Simulation summary

DFT (PBEsol) gives tetragonal Cd1 Cl6 Cs2 Pb1 in P4/mmm (biaxially strained by +1% in the (001) plane) a calculated minimum direct band gap of 2.384 eV.

HSE06+D3(BJ) predicts that tetragonal Br5 Li1 Na4 in I4/mmm has a calculated minimum direct band gap of 5.260 eV.

DFT (r2SCAN) predicts that rhombohedral In1 N2 Sc1 in R-3m (biaxially strained by -0.5% in the (0001) plane) has a calculated minimum direct band gap of 1.840 eV.

GW (G0W0 from PBE) predicts that orthorhombic O4 Si1 Sn1 in Cmmm (biaxially strained by +1.5% in the (010) plane) has a calculated minimum direct band gap of 3.638 eV.

vdW-DF-C09 gives tetragonal BaTiO3 (-3% axial strain in the [001] direction) a calculated minimum direct band gap of 1.876 eV. Experimentally, unstrained BaTiO3 (tetragonal, P4mm) has a smallest direct gap of 3.05 eV (single crystal, 298 K, from k^2 extrapolation, optical absorption edge).

HSE06@PBE gives trigonal Al1 Ga2 N3 in P3m1 (biaxially strained by -0.8% in the (10-10) plane) a calculated minimum direct band gap of 3.756 eV. As measured, Al1 Ga2 N3 (alloy, P63mc) has a band gap of 4.09 eV (film, photoluminescence peak).

HSE06@PBE gives trigonal C2 Si9 Sn1 in P3 (biaxially strained by -2% in the (0001) plane) a calculated minimum direct band gap of 1.620 eV.

PBE0@PBE predicts that rhombohedral Cl4 Pb1 Sn1 in R-3m (biaxially strained by -2.4% in the (11-20) plane) has a calculated minimum direct band gap of 4.753 eV.